Simulation summary

formula, symmetry, case, experimental value, method, remark, result
ordered Ge0.2Sn0.8, "R-3m, #166", "ε_[010] = +2.4%, uniaxial", -, SevenNet-l3i5 (machine-learned potential), -, atomic volume 33.5 Å³/atom
MgScSe2I, P2/m, -, -, PBEsol, -, Hill shear modulus 12.92 GPa; Hill Young's modulus EH 34.03 GPa; Voigt-Reuss-Hill Poisson ratio ν_VRH 0.317; vL (polycrystal) 3.335 km/s; aggregate shear-wave velocity VS 1.728 km/s
O9SeW2, "P4/mmm, #123", -, -, PBE, -, mass per unit volume 5.963 g/cm³; mean nearest-neighbor separation 1.891 angstrom; length of lattice vector a 3.810 angstrom; unit cell dimension c 11.33 angstrom; Se-site bond length averaged over the 6 nearest neighbours 1.887 angstrom
N2NbTi, "P4/mmm, #123", -, -, PBE, -, atomic volume 10.3 Å³/atom
Hg4S5Sn2Te, "P3m1, #156", -, -, LDA, -, calculated bandgap 0.00 eV
AgNa2Sn, "P63/mmc, #194", "ε_[0001] = +0.75%, uniaxial", -, PBE, -, length of lattice vector a 4.857 angstrom; unit cell dimension c 10.50 angstrom; mass per unit volume 4.220 g/cm³; mean nearest-neighbor separation 3.051 angstrom; distance from tin to the closest atom in its first coordination shell 2.804 angstrom; maximum distance from Sn to its first-shell neighbors 2.804 angstrom
α-GaN, -, "+2% [1-100] uniaxial strain, lateral dimensions fixed", "unstrained GaN (P63mc): highest zone-centre phonon 692 cm⁻¹ (300 K, inelastic x-ray scattering)", Stillinger-Weber (force field), without LO-TO splitting, highest optical phonon frequency at Γ 853 cm-1
Ta2CN, P-6m2, -, -, optB88-vdW, -, "near-Fermi-level density of states (DOS, window half-width ≈ 0.2 eV) 0.517 states/eV per atom; ⟨vF⟩ 3.912 10⁵ m/s"
CdZnS2, P-4m2, at 3 GPa, -, PBEsol, -, static dielectric constant 9.1
CaF2-type NiSi2, -, -, -, LDA, without LO-TO splitting, highest optical phonon frequency at Γ 334 cm-1
BaPbSn2O6, Pmm2, -, -, RPBE, doubtful: it includes the strain energy of another functional's geometry, ΔHf -1.65 eV/atom
Al2Ti, "Fm-3m, #225", -, -, PBE, -, wavenumber of the lowest-lying optical phonon at the Brillouin zone centre (negative if imaginary) 232.2 cm-1